Computed values

We ran r2SCAN on a (11-20)-oriented slab of LaIrAs2 (around 10 Å in thickness, indices relative to the ordered structure's axes, outermost La exchanged for Y) and found that its work function φ is 4.14 eV.

We ran BEEF-vdW on CrIrAl2 (110) (Fm-3m) (film 6.4 angstroms in thickness) and found that its work function φ is 4.98 eV.

When W7Ag (100) (Cmmm) (film 7.9 angstroms in thickness) is calculated with r2SCAN, the work function φ is 4.23 eV.

We ran r2SCAN on Nb5In2 (100) (C2/m) (film 5.0 angstroms in thickness) and found that its work function φ is 3.69 eV.

We ran HSE06 on MgYNiCu (110) (F-43m) (film 9.2 angstroms in thickness) and found that its work function φ is 2.95 eV.

When Au2Cu3InSn6 (11-20) (R-3) (film 3.7 angstroms in thickness) is calculated with PBEsol, the work function φ is 4.37 eV.

When the (100) surface of Ta5Au (Cmmm) (5.1 Å film) is calculated with r2SCAN+SOC, the work function φ is 4.01 eV.

We ran HSEsol on the (001) surface of Sr2Bi3 (Pnna) (6.6 Å film) and found that its work function φ is 3.66 eV.

When the (100) surface of LaCoGeN (P4/nmm) (7.6 Å film) is calculated with HSE06, the work function φ is 2.81 eV.

We ran r2SCAN+rVV10 on TiMnSb (010) (Pnma) (film 7.6 angstroms in thickness) (remark: doubtful) and found that its work function φ is 4.14 eV.

When TiMo (100) (Pmmn) (film 6.6 angstroms in thickness) is calculated with r2SCAN, the work function φ is 4.62 eV.

We ran r2SCAN+D3(BJ)+SOC on Y4PdAg2Ga (10-10) (R-3m) (film 4.3 angstroms in thickness) and found that its work function φ is 3.09 eV.

When ZrCo4Ge6 (001) (I-42m) (film 12.8 angstroms in thickness) is calculated with N12, the work function φ is 4.60 eV.

When CuGePSe (11-20) (R3m) (film 5.8 angstroms in thickness) is calculated with PBEsol, the work function φ is 5.28 eV.

When a (100)-oriented slab of FePt2Ni8 (around 12 Å in thickness, indices relative to the ordered structure's axes, outermost Pt exchanged for Pd) is calculated with AM05, the work function φ is 4.29 eV.

We ran HSE06 on Y2CrMoCSi2 (010) (Cm) (film 7.4 angstroms in thickness) and found that its work function φ is 3.76 eV.

When MnP-type IrSi (110) (film 7.0 angstroms in thickness) is calculated with SOGGA, the work function φ is 4.88 eV. In experiments on IrSi (Pnma), the work function is 5.08 eV (photoemission in UHV).

We ran SG4 on Sc2Zn2Al (100) (P4/mbm) (film 13.4 angstroms in thickness) and found that its work function φ is 3.18 eV.

When a 2D sheet of NiTeS (P3m1) (4 monolayers) is calculated with rVV10 (remark: doubtful), the work function φ is 4.63 eV.

When TiMoSi (10-10) (P-62m) (film 17.8 angstroms in thickness) is calculated with r2SCAN, the work function φ is 4.26 eV.

When Ba2SrAg (11-20) (R3m) (film 9.0 angstroms in thickness) is calculated with HISS, the work function φ is 2.43 eV.

When the (101) surface of NbIr2 (I41/amd) (7.7 Å film) is calculated with r2SCAN, the work function φ is 4.40 eV.

We ran r2SCAN on Ti2TaMo3 (110) (P4mm) (film 6.7 angstroms in thickness) and found that its work function φ is 4.63 eV.

We ran HSE06 on a (001) film of TaV5W6 (about 13 Å thick ({110} on the underlying cubic axes), with Ti for the outermost V) and found that its work function φ is 4.94 eV.